Simulation summary

SCAN+rVV10 predicts that SSeTa (space group R3m) (periodic 4/4 multilayer) has a volume per atom of 20.7 Å³/atom.

DFT-r2SCAN gives tetragonal YNbO4 (space group I41/a) a volume per atom of 12.4 Å³/atom. In experiments on YNbO4 (C2/c), the volume is 12.36 Å³/atom (diffraction).

DFT-r2SCAN predicts that PtSi$_{2}$Y (space group Cmcm) has a volume per atom of 18.1 Å³/atom.

MACE-MPA-0 (machine-learned potential) gives rutile-type O$_{2}$Zr a volume per atom of 13.3 Å³/atom. When O2Zr (P21/c) is measured, the volume is 11.73 Å³/atom (298 K, diffraction).

SevenNet-l3i5+D3(BJ) (machine-learned potential) predicts that fergusonite LuNbO4 (space group C2/c) has a volume per atom of 11.9 Å³/atom.

MACE-MPA-0 (machine-learned potential) gives CoFeIr$_{4}$Mo$_{2}$ (space group Pmmm) (periodic 1/1 multilayer) a volume per atom of 13.8 Å³/atom.

DFT-HSE06 gives Pd4Ag2AlGa (space group Pmmm) (2 + 2 superlattice) a volume per atom of 15.3 Å³/atom.

PET-OMat-S (machine-learned potential) predicts that CoNiPd$_{2}$Pt$_{2}$ (space group P2$_{1}$/m) (periodic 2/2 multilayer) has a volume per atom of 14.0 Å³/atom.

optPBE-vdW predicts that BaSrAu2As2 (space group P-6m2) (2 + 2 superlattice) has a volume per atom of 26.9 Å³/atom.

DFT-r2SCAN predicts that MnO$_{2}$SSeSr$_{2}$Zn (space group P3m1) (periodic 1/1 multilayer) has a volume per atom of 20.4 Å³/atom.

MACE-MPA-0 (machine-learned potential) gives Ge$_{4}$La$_{2}$PdPt (space group Amm2) (periodic 1/1 multilayer) a volume per atom of 21.5 Å³/atom.

DFT-PBEsol gives AuSn (space group P6/mmm) (periodic 1/1 multilayer) a volume per atom of 22.2 Å³/atom. In the lab, AuSn (P63/mmc) shows a volume of 22.35 Å³/atom (diffraction).

DFT-r2SCAN gives LaN$_{2}$Y (space group P4/mmm) (periodic 3/3 multilayer) a volume per atom of 16.7 Å³/atom.

PET-OMat-S (machine-learned potential) gives AlAu$_{2}$ (space group Pnma) a volume per atom of 16.9 Å³/atom.

DFT-HSE06 predicts that MgN$_{3}$SbZn (space group Cm) (periodic 2/2 multilayer) has a volume per atom of 13.2 Å³/atom.

DFT-PBEsol gives Co$_{2}$Pt$_{2}$SnU (space group Imm2) (periodic 1/1 multilayer) (remark: doubtful) a volume per atom of 15.7 Å³/atom.

MACE-MPA-0 (machine-learned potential) gives As$_{2}$Ga$_{3}$In$_{3}$P$_{4}$ (space group C222) (periodic 1/1 multilayer) a volume per atom of 24.7 Å³/atom.

PET-OMat-S (machine-learned potential) predicts that CuGa$_{2}$Ni$_{3}$Ti$_{2}$ (space group P3m1) has a volume per atom of 13.6 Å³/atom.

DFT-PBEsol gives AlCaPd$_{2}$ (space group Pmmn) a volume per atom of 19.6 Å³/atom.

AM05 gives RhTa (space group Pmma) a volume per atom of 15.5 Å³/atom.

SOGGA gives MgSbSr (space group I4/mmm) a volume per atom of 28.6 Å³/atom.

DFT-PBEsol predicts that RuO2 (space group Pa-3) has a volume per atom of 9.3 Å³/atom. In experiments on RuO2 (P42/mnm), the volume is 10.46 Å³/atom (diffraction).

PET-OMAD-S+D3(BJ) (machine-learned potential) gives Al2SeSBrCl (space group Pm) (2 + 2 superlattice) a volume per atom of 23.9 Å³/atom.

rev-vdW-DF2 predicts that Pt$_{2}$S$_{2}$SeTe (space group P3m1) (periodic 1/1 multilayer) has a volume per atom of 20.0 Å³/atom.

DFT-PBEsol predicts that NbWIr6 (space group P-3m1) (2 + 2 superlattice) has a volume per atom of 14.4 Å³/atom.

DFT-PBEsol gives Ba$_{2}$PSbSn (space group P2$_{1}$/m) a volume per atom of 36.5 Å³/atom.

vdW-DF3-opt1 gives NbSSe (space group R3m) (periodic 4/4 multilayer) a volume per atom of 20.1 Å³/atom.

PET-OMat-S (machine-learned potential) gives AuKPRb (space group Ama2) a volume per atom of 31.3 Å³/atom.

DFT-HSE06 gives C$_{3}$Zn$_{2}$ (space group C2/m) (remark: doubtful) a volume per atom of 11.8 Å³/atom.

DFT-PBEsol predicts that GdLuO$_{3}$ (space group P$\bar{3}$m1) (periodic 2/2 multilayer) has a volume per atom of 13.2 Å³/atom.

PET-MAD-S 1.6 (machine-learned potential) predicts that K$_{2}$Na$_{2}$PoTe (space group P4mm) (periodic 1/1 multilayer) has a volume per atom of 35.6 Å³/atom.

DFT-r2SCAN predicts that Ba$_{2}$Cu$_{3}$MgP$_{4}$ (space group P$\bar{4}$m2) has a volume per atom of 19.2 Å³/atom.